Computed values

DFT (LDA) gives ordered TiNCl0.5Br0.5 (Pmm2) a mean atomic volume of 16 Å³ per atom. PET-MAD-S 1.6 (machine-learned potential) predicts that TiPtSi2 (Pmn21) has a K0 of 158 GPa. DFT (PBE) predicts that the C(N) defect in rocksalt titanium mononitride (sublattice concentration 1/16) has a cell length a of 4.254 Å, an average distance from the impurity site to the 6 nearest atoms of 2.109 Å and a volumetric strain based on volume per atom of 0.341 %. DFT (LDA) gives the Sn(As) defect in ordered AlP0.5As0.5 (R3m) (biaxially strained by +1.2% in the (0001) plane ({111} in cubic notation), substituted fraction 1/7) (remark: doubtful: it includes the strain energy of another functional's geometry) a substitution energy of 2.5 eV. DFT (PBEsol) predicts that the (100) surface of Ba2CaB2O6 (C2/m) (slab thickness = 12.6 Å) has a VBM depth below vacuum of 4.1 eV. PET-OMat-S (machine-learned potential) predicts that ordered MgSn0.5Si0.5N2 (I-4) has an elastic constant C44 of 118.0 GPa. PET-OMat-S+D3(BJ) (machine-learned potential) gives Ga2AlAsSb2 (Imm2) a K0 of 56 GPa. When Ga1.5Al0.5O3 (alloy, monoclinic beta, C2/m) is measured, the band gap is 5.15 eV (film, XPS energy loss onset). PW91 gives the Ga(Al)× defect in ordered Ga1.5Al0.5O3 (R3) (calculated in a cell of 40 atoms) a calculated largest Eg near the Fermi energy of 3.337 eV and a calculated E_LUMO − E_HOMO of 3.337 eV.